{"compound": "L12 Fe3Al", "method": "SevenNet-l3i5 (machine-learned potential)", "V/N [A^3/atom]": 12.1}
{"compound": "tetragonal HfPdCu", "space_group": "#123", "system": "(110) surface plane, slab thickness = 4.7 Å", "method": "HSE06", "work function Φ [eV]": 4.01}
{"compound": "SrZnC2N4", "space_group": "P21/m", "system": "Al substituting for C (site 1 of 2), 1 in 8", "method": "vdW-DF", "remark": "doubtful: it includes the strain energy of another functional's geometry", "substitution energy [eV]": 2.41}
{"compound": "UIrSi3", "space_group": "I4mm", "experimental value": "band gap 0 eV (a metal, no gap)", "method": "r2SCAN", "theoretical band-gap energy [eV]": 0.00}
{"compound": "MgLaPd4In2", "space_group": "R-3m", "system": "Cd substituting for Mg, 1 in 4", "method": "PET-MAD-S 1.6 (machine-learned potential)", "substitution energy [eV]": 0.72}
{"compound": "orthorhombic BaCa3Se4", "space_group": "#74", "method": "GLLB-SC", "theoretical band-gap energy [eV]": 3.99}
{"compound": "MnCoGe", "space_group": "Pnma", "system": "(001) surface, 7.0 Å film", "method": "PET-OMat-S (machine-learned potential)", "γ_surf [J/m2]": 2.06}
{"compound": "orthorhombic Hg2ZnS3", "space_group": "#36", "method": "PBEsol", "ΘD (elastic) [K]": 206.6}
{"compound": "RhNi", "space_group": "I41/amd", "system": "(100) surface, 3.6 Å film", "method": "r2SCAN", "D(E) averaged from about 0.2 eV below to about 0.2 eV above EF [states/eV per atom]": 1.220, "spin polarization P close to the Fermi level [%]": -53.58, "highest spin magnetic moment among all atomic sites [μ_B]": 1.056}
{"compound": "BaFeP", "space_group": "P4/nmm", "system": "(100) surface, 13.3 Å film", "method": "HSE06", "theoretical band-gap energy [eV]": 0.00}
{"compound": "tetragonal SrPdP", "space_group": "#109", "system": "O(P) defect, 1-in-10 replacement", "method": "r2SCAN", "D(E) averaged from about 0.4 eV below to about 0.4 eV above EF [states/eV per atom]": 0.404}
{"compound": "trigonal RbAg2FeV2O8", "space_group": "#147", "system": "Rb(Ag)^{0} defect, 42-atom supercell", "method": "PBEsol+DMFT", "remark": "not the ground state", "largest persistent d-electron local moment in the paramagnet [μ_B]": 4.640, "maximum short-time (τ = 0) d-shell moment [μ_B]": 4.678}